Calculated properties

r²SCAN predicts that orthorhombic La2SiN3H in #71 has a calculated energy gap of 1.31 eV.

HSE gives tetragonal BaMg2Sb2 in #139 a calculated energy gap of 0.87 eV.

HSE gives hexagonal Li6BN3 in #176 a calculated energy gap of 3.81 eV.

r²SCAN+rVV10 gives tetragonal NaBaPb6 in #123 a calculated energy gap of 0.00 eV.

r²SCAN gives GdCo2RuB2 in Cmmm a calculated energy gap of 0.00 eV.

r²SCAN+rVV10 predicts that tetragonal Na2Li4S3 in #129 has a calculated energy gap of 3.83 eV.

HSE gives tetragonal CsNaI2 in #129 a calculated energy gap of 4.32 eV.

HSE gives rhombohedral AgBiP2Se6 in #148 a calculated energy gap of 2.18 eV. As measured, it has a band gap of 1.44 eV (single crystal, optical transmission).

DD-r²SCANH with spin-orbit coupling gives orthorhombic CsKCa2F6 in #44 a calculated energy gap of 12.13 eV.

HSE gives tetragonal lanthanum oxybromide (LaOBr) in #129 a calculated energy gap of 5.18 eV. Measurements on it find an optical gap of 5.35 eV (powder, diffuse reflectance edge).

HSE gives LiVN2 in P41212 a calculated energy gap of 1.84 eV.

HSEsol predicts that orthorhombic Rb2TiSe3 in #63 has a calculated energy gap of 1.66 eV.

r²SCAN gives monoclinic lithium aluminum sulfate (LiAl(SO4)2) in #12 a calculated energy gap of 6.70 eV.

DD-r²SCANH with spin-orbit coupling gives Sr2MgMoO6 in I4/m a calculated energy gap of 4.34 eV. When it is measured, the band gap is 2.7 eV (powder, diffuse reflectance).

HSE predicts that defect chalcopyrite CdIn2Se4 in I-4 has a calculated energy gap of 1.85 eV. As measured, it has a band gap of 1.3 eV (β, indirect, absorption edge).

HSE predicts that CsTaN2 in I-42d has a calculated energy gap of 3.24 eV. In the lab, CsTaN2 (Fd-3m) shows a band gap of 2.2 eV (powder, diffuse reflectance).